Computed values

N12-SX predicts that Al2BAs3 in I-4m2 has a calculated smallest valence-to-conduction band gap at the same k-point of 1.665 eV.
HISS predicts that the (100) surface of Al3PAs2 in C2 (11.9 Å film) has a calculated smallest valence-to-conduction band gap at the same k-point of 2.050 eV.
HISS gives MgCN2(110) surface in I-42d (9.5 Å film) (remark: doubtful: the cells may differ in a second way, such as a distortion that only some of them made, so their differences needn't come from the stated change) a calculated smallest valence-to-conduction band gap at the same k-point of 5.837 eV.
rVV10 predicts that a 2D sheet of SbTeCl in P3m1 (2 layers) has a calculated smallest valence-to-conduction band gap at the same k-point of 0.767 eV.
DFT (PBEsol) predicts that SrLaAgSe3(100) surface in P2_1/m (7.6 Å film) has a calculated smallest valence-to-conduction band gap at the same k-point of 1.234 eV.
HSE06 hybrid DFT gives SrAu2SiSe4(100) surface in I222 (16.4 Å film) a calculated smallest valence-to-conduction band gap at the same k-point of 2.032 eV.
HISS gives tetragonal scheelite BiVO4 in I41/a a calculated smallest valence-to-conduction band gap at the same k-point of 3.871 eV.
HSE06 hybrid DFT gives the (110) surface of ZrSnO4 in C2/c (9.2 Å film) a calculated smallest valence-to-conduction band gap at the same k-point of 4.402 eV.
HSE06 hybrid DFT gives In3PAs2(100) surface in Imm2 (4.3 Å film) a calculated smallest valence-to-conduction band gap at the same k-point of 2.384 eV. When bulk In3PAs2 (alloy, F-43m) is measured, the band gap is 0.7 eV (0 K, transmission edge and photoluminescence).
HISS predicts that Cd4HgSeTe4(010) surface in Cm (4.5 Å film) has a calculated smallest valence-to-conduction band gap at the same k-point of 2.831 eV.
HISS predicts that Mg2Zn2Se3Te(010) surface in Cm (10.4 Å film) has a calculated smallest valence-to-conduction band gap at the same k-point of 3.466 eV.
MS2 gives HfSSe in P2_1/m a calculated smallest valence-to-conduction band gap at the same k-point of 0.953 eV.
vdW-DF3-opt1 gives the (10-10) surface of BaTiV2O8 in P-3m1 (14.3 Å film) a calculated smallest valence-to-conduction band gap at the same k-point of 2.377 eV.
DFT (PBEsol) gives the (11-20) surface of rhombohedral KO3I in R3m (6.2 Å film) a calculated smallest valence-to-conduction band gap at the same k-point of 3.211 eV. As measured, bulk KO3I (P1) has an optical gap of 4.02 eV (single crystal, 298 K, optical absorption edge).
r2SCAN+rVV10 gives a 2D sheet of InClBr2 in P1 (2 layers) a calculated smallest valence-to-conduction band gap at the same k-point of 3.649 eV.
HSE12 gives BeCd3S2Te2 in R3m a calculated smallest valence-to-conduction band gap at the same k-point of 1.264 eV and a hole effective mass (harmonic mean over directions) of 0.337 mₑ.